First-principles data

hexagonal B1 Ga1 In1 P3 (P6_3mc) by r2SCAN meta-GGA => density 4.195 g/cm³, mean distance to the nearest neighbour 2.213 Å, lattice constant a 3.727 Å, lattice constant c 18.97 Å, mean distance from the B site to its 4 nearest neighbours 2.177 Å
monoclinic Co1 Ni1 Rh2 (C2/m) by r2SCAN meta-GGA => density 10.69 g/cm³, mean distance to the nearest neighbour 2.577 Å, lattice constant a 8.504 Å, lattice constant b 2.621 Å, lattice constant c 4.577 Å, β of the conventional cell 99.97 °
orthorhombic Hf1 Pt2 V1 (Imma) by r2SCAN meta-GGA => density 15.64 g/cm³, mean distance to the nearest neighbour 2.643 Å, lattice constant a 4.734 Å, lattice constant b 4.750 Å, lattice constant c 11.70 Å, mean distance from Hf to its 10 nearest neighbours 2.842 Å
tetragonal Ni1 Ta1 (P4/nmm) by r2SCAN meta-GGA => density 13.96 g/cm³, mean distance to the nearest neighbour 2.571 Å, lattice constant a 3.141 Å, lattice constant c 5.780 Å, mean distance from the Ta site to its 10 nearest neighbours 2.762 Å
rhombohedral Na1 Rh1 Te2 (R-3m) by r2SCAN meta-GGA => density 6.231 g/cm³, mean distance to the nearest neighbour 2.828 Å, lattice constant a 4.040 Å, lattice constant c 21.56 Å, mean distance from the Te site to its 3 nearest neighbours 2.690 Å
tetragonal Cr2 Ni1 Pt5 (I4/mmm) by r2SCAN meta-GGA => density 16.54 g/cm³, mean distance to the nearest neighbour 2.716 Å, lattice constant a 5.477 Å, lattice constant c 7.618 Å, mean distance from Pt to its 12 nearest neighbours 2.724 Å, mean distance from Ni to its 12 nearest neighbours 2.724 Å
cubic Br4 K1 Tl3 (Pm-3m) by r2SCAN meta-GGA => density 5.445 g/cm³, mean distance to the nearest neighbour 3.334 Å, lattice constant a 6.667 Å, mean distance from K to its 6 nearest neighbours 3.334 Å, mean distance from Tl to its 6 nearest neighbours 3.334 Å
triclinic Br5 Ca1 I1 Th1 (P1) by r²SCAN+D3(BJ) => density 4.434 g/cm³, mean distance to the nearest neighbour 2.875 Å, lattice constant a 7.049 Å, lattice constant b 7.100 Å, lattice constant c 7.139 Å, mean distance from I to its 2 nearest neighbours 3.093 Å
monoclinic Cd1 Hg3 S2 Se1 Te1 (Cm) by r2SCAN meta-GGA => density 7.052 g/cm³, mean distance to the nearest neighbour 2.612 Å, lattice constant a 8.696 Å, lattice constant b 8.678 Å, lattice constant c 6.146 Å, β of the conventional cell 90.29 °
trigonal Ga3 In3 N8 Y2 (P3m1) by r2SCAN meta-GGA => density 5.986 g/cm³, mean distance to the nearest neighbour 2.061 Å, lattice constant a 3.464 Å, lattice constant c 22.51 Å, mean distance from the Y site to its 4 nearest neighbours 2.204 Å
SrZrPb2O7 (C2) by r2SCAN meta-GGA => density 7.598 g/cm³, mean distance to the nearest neighbour 2.133 Å, lattice constant a 7.509 Å, lattice constant b 7.589 Å, lattice constant c 5.411 Å, β of the conventional cell 91.44 °
AuIn2 (Fm-3m), +1% biaxial strain in the (110) plane by r2SCAN meta-GGA => density 9.887 g/cm³, mean distance to the nearest neighbour 2.846 Å, shortest distance from In to its first shell of neighbours 2.846 Å, longest distance from In to its first shell of neighbours 2.864 Å, strain normal to the (110) plane -1.169 % [measured: unstrained AuIn2 (Fm-3m): density 10.3 g/cm³]
monoclinic Ge4 Ti1 V1 (C2/m) by r2SCAN meta-GGA => density 7.059 g/cm³, mean distance to the nearest neighbour 2.674 Å, lattice constant a 8.974 Å, lattice constant b 3.293 Å, lattice constant c 6.666 Å, β of the conventional cell 111.6 °
tetragonal Ag2 Ca1 Si1 Te4 (I-42m) by r2SCAN meta-GGA => density 4.987 g/cm³, mean distance to the nearest neighbour 2.666 Å, lattice constant a 6.769 Å, lattice constant c 11.54 Å, mean distance from the Ca site to its 4 nearest neighbours 3.117 Å
BaMgSO (Cmcm) by DFT (PBEsol) => density 4.388 g/cm³, mean distance to the nearest neighbour 2.305 Å, lattice constant a 4.068 Å, lattice constant b 12.80 Å, lattice constant c 6.098 Å, mean distance from the Mg site to its 2 nearest neighbours 1.939 Å
Sc4Pd3PtBi4 (P-43m) by DFT (PBEsol) => density 9.562 g/cm³, mean distance to the nearest neighbour 2.765 Å, lattice constant a 6.429 Å, mean distance from the Sc site to its 4 nearest neighbours 2.784 Å
BaSrZnCd3Al2Si2 (P1) by r2SCAN meta-GGA => density 5.300 g/cm³, mean distance to the nearest neighbour 2.772 Å, lattice constant a 6.410 Å, lattice constant b 6.412 Å, lattice constant c 6.472 Å, mean distance from Sr to its 16 nearest neighbours 3.525 Å
rhombohedral F6 Ni1 Rh1 (R-3) by r2SCAN meta-GGA => density 4.870 g/cm³, mean distance to the nearest neighbour 1.932 Å, lattice constant a 4.915 Å, lattice constant c 13.47 Å, mean distance from the Ni site to its 6 nearest neighbours 1.964 Å
tetragonal Be2 N2 Sr1 (I4/mcm) by r2SCAN meta-GGA => density 3.735 g/cm³, mean distance to the nearest neighbour 1.861 Å, lattice constant a 5.600 Å, lattice constant c 7.581 Å, mean distance from the Sr site to its 16 nearest neighbours 2.862 Å [measured: a = 5.621, c = 7.551 Å (diffraction)]
tetragonal Au2 La1 Si2 (I4/mmm) by DFT (PBEsol) => density 9.963 g/cm³, mean distance to the nearest neighbour 2.660 Å, lattice constant a 4.429 Å, lattice constant c 10.01 Å, mean distance from the Si site to its 8 nearest neighbours 2.811 Å [measured: a = 4.337, c = 10.18 Å (ThCr2Si2 type, X-ray powder diffraction)]
γ-CuTi-type AgTi by r2SCAN meta-GGA => density 7.549 g/cm³, mean distance to the nearest neighbour 2.836 Å, lattice constant a 2.890 Å, lattice constant c 8.203 Å, mean distance from the Ag site to its 12 nearest neighbours 2.918 Å [measured: a = 4.11 Å (tP4)]
monoclinic Ca4 N4 S1 Se1 (C2) by r2SCAN meta-GGA => density 3.012 g/cm³, mean distance to the nearest neighbour 2.005 Å, lattice constant a 13.82 Å, lattice constant b 3.990 Å, lattice constant c 6.808 Å, β of the conventional cell 106.0 °
orthorhombic H4 I2 Rb2 S1 Se1 (Pmm2) by r2SCAN meta-GGA => density 2.665 g/cm³, mean distance to the nearest neighbour 2.116 Å, lattice constant a 5.250 Å, lattice constant b 10.10 Å, lattice constant c 6.344 Å, mean distance from Se to its 2 nearest neighbours 1.479 Å
orthorhombic Ba4 P1 Sb1 (Cmcm) by r2SCAN meta-GGA => density 4.874 g/cm³, mean distance to the nearest neighbour 3.414 Å, lattice constant a 7.192 Å, lattice constant b 18.34 Å, lattice constant c 7.251 Å, mean distance from Sb to its 9 nearest neighbours 3.621 Å
BaSrSi4 (F-43m) by r2SCAN meta-GGA => density 3.788 g/cm³, mean distance to the nearest neighbour 2.795 Å, lattice constant a 8.394 Å, mean distance from the Si site to its 6 nearest neighbours 2.942 Å
rock-salt ZrN (Fm-3m), +2.4% uniaxial strain along [001] by r2SCAN meta-GGA => density 7.135 g/cm³, mean distance to the nearest neighbour 2.284 Å, shortest distance from Zr to its first shell of neighbours 2.284 Å, longest distance from Zr to its first shell of neighbours 2.348 Å, mean transverse strain -0.409 % [measured: unstrained ZrN (NaCl type, Fm-3m): density 7.349 g/cm³ (X-ray density)]
monoclinic Cs1 H5 K1 Na3 (Cm) by r2SCAN meta-GGA => density 2.032 g/cm³, mean distance to the nearest neighbour 2.492 Å, lattice constant a 12.17 Å, lattice constant b 3.628 Å, lattice constant c 10.03 Å, β of the conventional cell 114.8 °
tetragonal C1 Sn1 (P4_2/mnm) by r2SCAN meta-GGA => density 6.432 g/cm³, mean distance to the nearest neighbour 2.158 Å, lattice constant a 6.152 Å, lattice constant c 3.567 Å, mean distance from the Sn site to its 4 nearest neighbours 2.187 Å
monoclinic Ca1 I6 In2 Mg1 (Pm) by r²SCAN+rVV10 => density 4.509 g/cm³, mean distance to the nearest neighbour 3.056 Å, lattice constant a 9.102 Å, lattice constant b 4.424 Å, lattice constant c 9.737 Å, β of the conventional cell 97.62 °
V2MoN3 (R32) by r2SCAN meta-GGA => density 7.320 g/cm³, mean distance to the nearest neighbour 2.079 Å, lattice constant a 4.825 Å, lattice constant c 8.097 Å, mean distance from Mo to its 6 nearest neighbours 2.109 Å, mean distance from V to its 6 nearest neighbours 2.095 Å
HfZr3Ga4Sb4 (I4mm) by r2SCAN meta-GGA => density 7.767 g/cm³, mean distance to the nearest neighbour 2.852 Å, lattice constant a 5.563 Å, lattice constant c 16.83 Å, mean distance from Zr to its 9 nearest neighbours 2.963 Å
hexagonal Hf1 N1 Y1 (P-6m2) by r2SCAN meta-GGA => density 8.869 g/cm³, mean distance to the nearest neighbour 2.497 Å, lattice constant a 3.301 Å, lattice constant c 11.17 Å, mean distance from the Y site to its 3 nearest neighbours 2.352 Å